DFT results

At the r²SCAN level, ilmenite-type magnesium metasilicate shows a volume of 8.8 Å³ per atom. In experiments on it, the volume is 8.75 Å³/atom (diffraction).
According to revPBE, an As-on-Se substitution (As_Se) (next to 3 Ta) in Se4 Sn1 Ta1 [P-3m1] (25% As doping) has a density of states within about 0.4 eV of the Fermi level of 0.281 states/eV per atom.